Computed values

According to TPSS, the (100) surface of ZrO2 (P42/nmc) (3.6 Å film) has a theoretical smallest direct gap of 3.844 eV. When ZrO2 (tetragonal, P42/nmc) is measured, the smallest direct gap is 5.87 eV (film, nanostructure, 5 nm layers in Al2O3 nanolaminate, Al2O3 absorption subtracted, optical transmission and reflection).

At the HSE06 hybrid DFT level, a (11-20)-oriented surface of rhombohedral In5As2Sb3 (R3m) (t_film = 4.5 Å) shows a theoretical smallest direct gap of 2.048 eV. Experimentally, bulk InAs0.4Sb0.6 (alloy, F-43m) has an optical gap of 0.1 eV (298 K, approximate composition of gap minimum; may be raised by Moss-Burstein shift, optical absorption).

At the HSE06@PBE level, the (110) surface of BN (F-43m) (6.4 Å film) shows a theoretical smallest direct gap of 4.084 eV. In experiments on BN (hexagonal (h-BN), P63/mmc), the smallest direct gap is 6.4 eV (film, 300 K, photocurrent spectroscopy).

At the HSE06 hybrid DFT level, a (110)-oriented surface of TiO2-B (t_film = 10.6 Å) shows a theoretical smallest direct gap of 4.487 eV. When bulk TiO2 (anatase, I41/amd) is measured, the smallest direct gap is 3.5 eV.

According to HSE06@PBE, a (111)-oriented surface of cubic SrH2 (Fm-3m) (t_film = 16.9 Å) has a theoretical smallest direct gap of 3.786 eV.

At the PBE+D3(BJ) level, a two-dimensional structure of rhombohedral InTe (R3m) (number of layers: 2) shows a theoretical smallest direct gap of 1.035 eV. As measured, InTe (P63/mmc) has a band gap of 1.8 eV (film, 2 layers, scanning tunnelling spectroscopy).

At the HSE06@PBE level, the (001) surface of rutile SnO2 (P42/mnm) (4.8 Å film) shows a theoretical smallest direct gap of 2.285 eV. In the lab, bulk SnO2 (rutile, P42/mnm) shows a band gap of 3.8 eV (powder, UV-vis-NIR diffuse reflectance).

According to HSE06@PBE, a (100) film of PdPtS2 (about 9 Å thick ({101} on the underlying tetragonal axes), with Se for the outermost S) has a theoretical smallest direct gap of 0.969 eV.

According to PBE0@PBE, a (100)-oriented surface of orthorhombic Ga2Al3P3As2 (Imm2) (t_film = 7.9 Å) has a theoretical smallest direct gap of 2.631 eV.

At the optB88-vdW level, a two-dimensional structure of monoclinic HfZrS4 (C2/m) (number of layers: 2) shows a theoretical smallest direct gap of 1.126 eV.

At the HSE06@PBE level, a (0001)-oriented surface of α-Ga2O3 (R-3c) (t_film = 4.5 Å) shows a theoretical smallest direct gap of 4.040 eV. In the lab, bulk Ga2O3 (α (corundum), R-3c) shows a smallest direct gap of 5.3 eV.

At the revPBE level, a (0001)-oriented surface of β-Si3N4 (P6_3/m) (t_film = 7.3 Å) shows a theoretical smallest direct gap of 1.830 eV. Experimentally, bulk Si3N4 (Fd-3m) has a band gap of 4.85 eV (powder, soft X-ray emission and absorption).

At the PBE+D3(BJ) level, a (11-20)-oriented surface of rhombohedral Ga3Al2As5 (R3m) (t_film = 4.1 Å) shows a theoretical smallest direct gap of 1.956 eV. In the lab, Al0.40Ga0.60As (alloy, F-43m) shows a band gap of 1.92 eV (film, 296 K, band-edge photoluminescence peak energy, composition by AES).

At the revPBE level, a (11-20)-oriented surface of trigonal Cd3S2Se (P3m1) (t_film = 6.4 Å) shows a theoretical smallest direct gap of 1.801 eV.

According to WC, trigonal Sc2CS (P3m1) has a theoretical smallest direct gap of 1.298 eV.

At the HSE06@PBE level, a two-dimensional structure of rhombohedral Sb2STe2 (R3m) (number of layers: 2) shows a theoretical smallest direct gap of 0.656 eV.

At the DFT-LDA level, the (11-20) surface of In2NP (P3m1) (5.7 Å film) shows a theoretical smallest direct gap of 0.652 eV.

At the DFT (PBE) level, a (010)-oriented surface of orthorhombic HfSnO4 (Cmmm) (t_film = 6.9 Å) shows a theoretical smallest direct gap of 2.626 eV.

At the HSE06@PBE level, a (110)-oriented surface of tetragonal RbAuO (I4/mmm) (t_film = 7.0 Å) shows a theoretical smallest direct gap of 2.913 eV.

According to r2SCAN+rVV10, B4 MgO has a theoretical smallest direct gap of 4.086 eV. Experimentally, MgO (magnesia, Fm-3m) has a band gap of 7.8 eV.

According to HSE06@PBE, HfOS (P213) has a theoretical smallest direct gap of 4.872 eV.

At the HSE06@PBE level, a (010)-oriented surface of monoclinic In2AlP3 (Cc) (t_film = 18.2 Å) shows a theoretical smallest direct gap of 2.248 eV.

At the HSE06@PBE level, a (11-20)-oriented surface of trigonal K2PtC2 (P-3m1) (t_film = 10.2 Å) shows a theoretical smallest direct gap of 1.481 eV.

At the PW91 level, a (11-20)-oriented surface of rhombohedral InGaPAs (R3m) (t_film = 8.1 Å) shows a theoretical smallest direct gap of 1.224 eV.